We ran r2SCAN+D4 on tetragonal TlGaTe<sub>2</sub> (thallium gallium telluride) (I4/mcm) and found that its lattice constant a is 8.509 Å and its lattice parameter c is 6.850 Å. When it is measured, a = 8.429 Å. We ran HSE06+D3 on tetragonal sodium thioantimonate (remark: without LO-TO splitting) and found that its top zone-centre optical mode is 412 cm^-1. We ran HSE06 hybrid DFT on cubic YbAs (ytterbium arsenide) (Fm-3m) and found that its computed energy gap is 0.00 eV. In the lab, YbAs (Fm-3m) shows a band gap of 0 eV (a metal, no gap). When calomel (dimercury dichloride) is calculated with r2SCAN0, the computed energy gap is 4.70 eV. As measured, it has a band gap of 3.5 eV.